| formula | symmetry | expt. | functional | remark | Pugh ratio (K/G) | longitudinal sound velocity [km/s] | transverse acoustic velocity [km/s] | Debye-averaged speed of sound [km/s] | characteristic Debye temperature Θ [K] | κ_min [W/(m·K)] |
|---|---|---|---|---|---|---|---|---|---|---|
| Au1 Ge1 Y1 | #186 | Debye temperature = 289 K (calorimetric, T^3 term of the low-temperature specific heat) | r2SCAN | metallic, and in good metals electrons carry most of the heat | 2.05 | 4.18 | 2.28 | 2.54 | 274 | 0.64 |